Simulation summary

compound & space group & case & experimental value & functional & remark & result \\
\hline
orthorhombic WO$_3$ & Pbcn, orthorhombic & (001) plane strained biaxially by -1% & unstrained WO3 (P21/c): volume 13.22 Å³/atom (diffraction) & SevenNet-0 (machine-learned potential) & - & volume 14.2 Å³ per atom \\
Ba3Al2Ge2 & Immm & - & - & HISS & without LO-TO splitting & top optical phonon 380 cm⁻¹ \\